Computed values

Task: estimate the r2SCAN+rVV10 result for Rh1 Sb1 Sr1 (space group P6_3/mmc).
Answer: volume 26.3 Å³/atom

Q: What does PBE0-1/3 give for Ba2ScSbO6 (space group Fm-3m)?
A: The volume is 13.7 Å³/atom.

In the lab, In1 O4 P1 (Cmcm) shows a volume of 11.75 Å³/atom (diffraction).
Q: What does DFT (PBEsol) give for In1 O4 P1 (space group I-4)?
A: The volume is 17.2 Å³/atom.

Task: estimate the MS-PBEl result for Cd2 K2 O1 Se2 (space group C2/m) (+3% equibiaxial strain in (010)).
Answer: volume 28.3 Å³/atom

Task: estimate the HSE06 hybrid DFT result for Au2 Hg2 Mg1 Y1 (space group P-3m1).
Answer: volume 21.5 Å³/atom

Q: What does rSCAN give for Ba2 O6 Pt1 Zr1 (space group Fm-3m)?
A: The volume is 13.8 Å³/atom.

As measured, ZnSnAs2 (I-42d) has a volume of 25.04 Å³/atom (diffraction).
Task: estimate the HSE12s+SOC result for chalcopyrite ZnSnAs2 (space group I-42d).
Answer: volume 25.5 Å³/atom

Q: What does PET-OMAD-S (machine-learned potential) give for Hf2 N2 Te1 (space group P6_3/mmc)?
A: The volume is 16.0 Å³/atom.

Task: estimate the HISS result for Ag2 Ba1 Cd4 Sr1 Zn2 (space group Amm2).
Answer: volume 25.6 Å³/atom

Q: What does r2SCAN meta-GGA give for In1 Pd1 Ta1 (space group Cmcm)?
A: The volume is 17.7 Å³/atom.

Q: What does HSE06 hybrid DFT give for Ga1 In3 S3 Se3 (space group R3) (-3% equibiaxial strain in (0001))?
A: The volume is 22.0 Å³/atom.

Task: estimate the HSE06 hybrid DFT result for Ag1 Ga2 Li1 S4 (space group I-42m) (+2.4% equibiaxial strain in (001)).
Answer: volume 21.2 Å³/atom